Crystal & Space group & Case & Method & Result & measured \\
\hline
CeOs5B4 & P2/m & - & r2SCAN & bulk modulus 292 GPa & - \\
Cs$_{2}$Pd$_{2}$TeSe$_{4}$ & Fmmm & - & HSE06 & computed band gap 1.11 eV & - \\
SrMn2As2 & I4/mmm & - & r2SCAN & net moment 0.00 μB per atom & - \\
Li$_{14}$Ge$_{3}$O$_{13}$ & C2 & - & a learned potential, on a structure that the potential relaxed and DFT didn't & volume by a learned potential, on a structure that it relaxed and DFT didn't 9.56 Å³ per atom; formation energy by a learned potential, on a structure that it relaxed and DFT didn't -2.188 eV per atom; energy above rivals by a learned potential, on a structure that it relaxed and DFT didn't 76 meV per atom & - \\
Ba2BiH & P4/nmm & gap: HSE06, wavelength: 589, thickness: 500 & r2SCAN+rVV10 with independent particles and HSE06's gap, where absorption reaches 1 per μm & photon energy at which absorption reaches 1 per μm 1.11 eV & - \\
Mg$_{2}$MnO$_{6}$W & R3 & - & r2SCAN+U & energy of formation -2.55 eV per atom & - \\
L21 LuCu$_{2}$In & - & - & r2SCAN & volume 17.1 Å³ per atom & volume = 17.24 Å³/atom (diffraction) \\
CsTl2Cl6 & Fd-3m & - & HSEsol & volume 36.8 Å³ per atom & - \\
CeAgSb$_{2}$ & P4/nmm & - & PBE & volume 25.6 Å³ per atom & volume = 25.53 Å³/atom (diffraction) \\
Co$_{9}$Pt & Amm2 & - & r2SCAN & largest atomic moment 1.98 μB; magnetisation 1.73 T; size of the spin polarisation at Fermi level 67 %; lead of parallel spins over the best other order 97 meV per magnetic atom & - \\
Li$_{2}$MnS$_{2}$ & I2$_{1}$2$_{1}$2$_{1}$ & - & HSE06 & computed least direct gap 3.91 eV & - \\
Co$_{2}$TcO$_{4}$ & Imma & - & r2SCAN+U & net moment 0.43 μB per atom & - \\